{"formula": "C3Si", "sg": "P-4m2", "case": "+1% biaxial strain in the (001) plane", "xc": "revPBE", "theoretical band gap [eV]": 1.5}
{"formula": "cubic double perovskite Ba2BiO6Sb", "xc": "revPBE", "theoretical band gap [eV]": 1.9}
{"formula": "Hf3ZrO8", "sg": "I-42m", "case": "on the lattice of Hf3TiO8", "xc": "DFT (PBEsol)", "theoretical band gap [eV]": 4.4}
{"formula": "As2Ge2Te5", "sg": "P-3m1", "case": "at 1 GPa", "xc": "GW (G0W0@PBE)", "theoretical band gap [eV]": 0.3}
{"formula": "VWSe5", "sg": "Pmn21", "case": "at 2.5 GPa", "xc": "HSE06 hybrid DFT", "remark": "doubtful: the step to a band edge, which was taken from another method's bands, may not hold here", "theoretical band gap [eV]": 0.9}
{"formula": "ordered Bi2S1.5Te1.5", "sg": "Cm", "case": "under biaxial strain of +1.6% in the (100) plane", "xc": "DFT-LDA", "theoretical band gap [eV]": 0.4, "experiment": "unstrained Bi2S1.5Te1.5 (alloy, R-3m): band gap = 0.2 eV (ARPES at 10-80 K)"}
{"formula": "PbSi2N4", "sg": "I-42d", "xc": "DFT (PBE)", "theoretical band gap [eV]": 0.8}
{"formula": "3R-molybdenum disulphide", "xc": "DFT-LDA", "theoretical band gap [eV]": 0.7}